Calculated properties

AlCl3 (C2/m), +1.5% biaxial strain in the (001) plane | PBE+D3(BJ) | a-axis lattice constant: 6.033 angstrom | unit-cell edge length b: 10.44 angstrom | c-axis lattice parameter: 6.178 angstrom | ρ_calc: 2.399 g/cc | average nearest-neighbor distance: 2.343 angstrom | minimum first-shell distance around Cl: 2.343 angstrom; vs measured: AlCl3 (C2/m): a = 5.914, b = 10.234, c = 6.148 Å (diffraction structure refinement, on the paper's own axes); unstrained AlCl3 (C2/m): density = 2.44 g/cm³ (given as relative density)
HgBr2 (P42/nmc), -1% biaxial strain in the (001) plane | rev-vdW-DF2 | computed VBM–CBM gap: 1.16 eV; vs measured: unstrained HgBr2 (Cmc21): band gap = 3.3 eV